We ran PET-OMAD-S (machine-learned potential) on B$_{4}$V$_{3}$ (space group Immm) (under 6 GPa) and found that its average volume per atom is 8 Å³/atom. Experimentally, B4V3 (Immm) at ambient pressure has a volume of 8.52 Å³/atom (diffraction).
When BiNbO$_{6}$Pb$_{2}$ (space group Amm2) is calculated with r2SCAN, the mass per unit volume is 7.940 g/cm^3, the average nearest-neighbor distance is 2.068 Å, the cell parameter a is 8.044 Å, the lattice constant b is 6.403 Å, the cell parameter along the c axis is 6.596 Å and the average distance from the Bi site to its 6 nearest neighbors is 2.339 Å.
We ran r2SCAN on Al$_{7}$Ir$_{2}$Ni$_{3}$Pt$_{2}$ (space group P4/mmm) and found that its elastic modulus C$_{33}$ is 236.1 GPa, its elastic modulus C$_{44}$ is 116.0 GPa, its Hill-averaged Poisson ratio is 0.324, its longitudinal wave velocity of the polycrystalline aggregate is 5.489 km/s, its transverse sound velocity v$_{t}$ of the polycrystalline aggregate is 2.798 km/s and its θ$_{D}$ from the mean sound velocity is 396.9 K.
We ran PET-OMat-S (machine-learned potential) on Mg2Sc2Co (space group I4/mmm) and found that its formation enthalpy is -0.2 eV atom⁻¹.
When Br$_{6}$FeNaRb$_{2}$ (space group Fm$\bar{3}$m) is calculated with HSE06 (remark: not the ground state), the largest on-site spin moment is 4.035 μB.
We ran r²SCAN+rVV10 on Br$_{6}$CoPt (space group C2/m) (spins antiparallel between neighbouring (001) planes) and found that its largest on-site spin moment is 2.565 μB and its total energy with respect to the ferromagnetically initialised solution is -2.45 meV per Co atom.
When C$_{4}$Cr$_{4}$Sc (space group I4/m) (under 6 GPa) is calculated with r2SCAN, the density of states within about 0.2 eV of the Fermi energy is 0.733 states/eV per atom.
When As$_{4}$GaIn$_{5}$Sb$_{2}$ (space group P3m1) is calculated with PET-OMAD-S (machine-learned potential), the average volume per atom is 29 Å³/atom.
We ran LDA on tungsten diboride (space group R$\bar{3}$m) and found that its average volume per atom is 9 Å³/atom. Experiment gives WB2 (P6/mmm) a volume of 8.03 Å³/atom (diffraction).
We ran SCAN+rVV10 on In$_{2}$O$_{4}$SiZn (space group C2/m) ((001) biaxial strain, ε$_{∥}$ = +4.5%, ε$_{⊥}$ = 0) and found that its density of states within about 0.2 eV of the Fermi energy is 0.048 states/eV per atom.
We ran PBEsol+D3(BJ) on ordered Cs$_{0.75}$Na$_{0.25}$Se (space group Immm) (remark: doubtful: the gap is so narrow that the bands may be inverted) and found that its electron band mass is 0.30 m_e.
When As$_{2}$Ga$_{3}$N (space group I$\bar{4}$m2) ((001) biaxial strain, ε$_{∥}$ = +1.6%, ε$_{⊥}$ = 0) is calculated with HSE06, the computed band gap is 0.3 eV.
We ran LDA on potassium hexafluoroiridate(IV) (space group P$\bar{3}$m1) and found that its total magnetic moment per atom is 0.1 μ_B/atom.
We ran r2SCAN on Co$_{6}$GeNi (space group P$\bar{6}$m2) (-1.5% equibiaxial strain in (0001)) and found that its average volume per atom is 11 Å³/atom.
When Mg3Pb3Se5Te (space group P3m1) is calculated with PBEsol, the electron band mass is 0.56 m_e.
We ran r2SCAN on Fe$_{3}$Ta$_{2}$Zr (space group P4/mmm) and found that its elastic modulus C$_{13}$ is 107.4 GPa, its elastic modulus C$_{33}$ is 284.9 GPa, its elastic modulus C$_{44}$ is 64.86 GPa, its largest on-site spin moment is 1.477 μB, its Hill-averaged Poisson ratio is 0.305 and its longitudinal wave velocity of the polycrystalline aggregate is 4.871 km/s.